DFT results

CdSSe₄ (Pmn2₁, #31), +0.8% uniaxial strain along [100]
functional: PBE+D3(BJ)
volume per atom: 31 Å³/atom

spinel MnO₂, -0.75% biaxial strain in the (001) plane
functional: CHGNet 0.3.0+D3(BJ) (machine-learned potential)
volume per atom: 11 Å³/atom
experiment: unstrained MnO2 (P42/mnm): volume 9.26 Å³/atom (diffraction)

NiAl4 (C2/m)
functional: PET-OMat-S (machine-learned potential)
volume per atom: 15 Å³/atom

lithium chromium nickel oxide (LiCr₄Ni₃O₁₂) (Im3̄, #204)
functional: PBE+U
volume per atom: 10 Å³/atom

In3P2As (P3m1), +2% biaxial strain in the (0001) plane
functional: PBE+D3
volume per atom: 28 Å³/atom

cadmium nitride (CdN₂) (I4/mmm, #139)
functional: GGA-PBEsol
remark: doubtful
volume per atom: 57 Å³/atom

intermetallic RuIrCo (P3m1, #156), -2.25% biaxial strain in the (0001) plane
functional: SevenNet-l3i5 (machine-learned potential)
volume per atom: 13 Å³/atom

hafnium niobium nitride (Hf₅NbN₆) (P3̄m1, #164), -0.5% biaxial strain in the (0001) plane
functional: LDA
volume per atom: 11 Å³/atom

ZrHfGe₂O₈ (P2, #3)
functional: MACE-MPA-0 (machine-learned potential)
volume per atom: 13 Å³/atom

zinc blende CdO
functional: PW91
volume per atom: 17 Å³/atom
experiment: CdO (Fm-3m): volume 12.94 Å³/atom (diffraction)

Sr₄As₂O (I4/mmm, #139)
functional: MACE-MPA-0 (machine-learned potential)
volume per atom: 28 Å³/atom

indium gallium phosphide (InGa₂P₃) (I4̄m2, #119), -3.6% uniaxial strain along [100]
functional: r²SCAN+D3(BJ)
volume per atom: 21 Å³/atom

VAl2Sn3 (C2221)
functional: GGA-PBE
volume per atom: 22 Å³/atom

Al₂FeO₄ spinel, +0.75% biaxial strain in the (001) plane
functional: GGA-PBEsol
volume per atom: 10 Å³/atom
experiment: unstrained Al2FeO4 (Fd-3m): volume 9.69 Å³/atom (diffraction)

titanium vanadium oxide (TiVO₄) (P4̄2₁m, #113), -1% uniaxial strain along [110]
functional: PET-OMat-S (machine-learned potential)
volume per atom: 10 Å³/atom

C54 TiSi₂, +1% biaxial strain in the (001) plane
functional: MACE-MPA-0 (machine-learned potential)
volume per atom: 14 Å³/atom
experiment: unstrained TiSi2 (Fddd): volume 14.14 Å³/atom (diffraction)

LiBe2CdGe (P4/nmm)
functional: GGA-PBE
volume per atom: 16 Å³/atom

intermetallic RhCo (Imma, #74)
functional: GGA-PBE
volume per atom: 13 Å³/atom

cadmium mercury zinc selenide (CdHgZn₂Se₄) (P3m1, #156)
functional: Stillinger-Weber (force field)
volume per atom: 25 Å³/atom

SnSiO₄ (P2, #3)
functional: GGA-PBEsol
volume per atom: 15 Å³/atom

hafnium titanium niobium nitride (HfTiNbN₃) (P3̄m1, #164), P-3m1 order with 0% unlike pairs
functional: GGA-PBEsol
volume per atom: 10 Å³/atom

Ba3HfSn2O9 (P4/mmm)
functional: MACE-MPA-0 (machine-learned potential)
volume per atom: 15 Å³/atom

C15 Pt₂Ca
functional: revTPSS
volume per atom: 18 Å³/atom

In₂Sb₂Se₃Te₃ (Imm2, #44), -3% uniaxial strain along [001]
functional: GGA-PBEsol
volume per atom: 27 Å³/atom